GaCsF4 (No. 123) by r2SCAN+D4 -> mean clamped-ion dielectric constant 2.272, isotropically averaged refractive index n(λ → ∞) 1.507, birefringence (n_e − n_o) -0.014
In4BP2As3 (No. 160) by DFT (PBEsol) -> incompressibility 66 GPa
ZnGeTe2 (R3m) by rev-vdW-DF2 -> effective mass of electrons 0.19 m0
NbO (Pm-3m), -0.5% uniaxial strain along [111] by DFT-LDA -> computed band-gap energy 0.00 eV [measured: unstrained NbO (Pm-3m): band gap 0 eV (a metal, no gap)]
Ti2Ba3S7 (No. 139), at p = 2 GPa by DFT (PBEsol) (remark: without LO-TO splitting) -> ω_max(Γ) 352 1/cm
WMo3N4 (P3m1) by MS0 -> electronic DOS in a window of about ±0.2 eV centered on the Fermi energy 0.643 states/eV per atom
wurtzite BP (P63mc), +1.6% uniaxial strain along [11-20] by r2SCAN meta-GGA -> average strain perpendicular to the loading direction -0.132 %
AlInBeSe4 (No. 82) by HSE06 hybrid DFT -> computed band-gap energy 2.55 eV